optPBE-vdW gives TaMo5 in Cmmm a volume of 16.3 A^3/atom.
DFT-HSE06 gives BaCa3Zn4Ge4 in C2/m (-1.6% uniaxial strain along [001]) a volume of 23.4 A^3/atom.
mBEEF predicts that ScAlN2 in I41/amd has a volume of 10.0 A^3/atom.
DFT-r2SCAN predicts that Mg2CdZnTe4 in Cm has a volume of 32.8 A^3/atom.
r2SCAN+rVV10 gives ScNiSi in P-62m a volume of 14.4 A^3/atom. Measurements on ScNiSi (Pnma) find a volume of 14.81 Å³/atom (diffraction).
r2SCAN+SOC gives Ti2VPd in P42/mmc a volume of 15.1 A^3/atom.
r2SCAN+SOC gives VAgGa in P4/nmm a volume of 15.1 A^3/atom.
WC gives AuAgCl6 in R-3 a volume of 22.1 A^3/atom.
r2SCAN+D3(BJ) gives Cs2NaInBr6 in Fm-3m a volume of 34.0 A^3/atom.
DFT-HSE06 predicts that Sr2CaS3 in P-3m1 has a volume of 26.0 A^3/atom.
DFT-HSE06 predicts that AlBNP in Pmm2 (-3% biaxial strain in the (010) plane) has a volume of 10.7 A^3/atom.
PBEsol+D3(BJ) gives Sr2AgAs in R-3m a volume of 30.7 A^3/atom.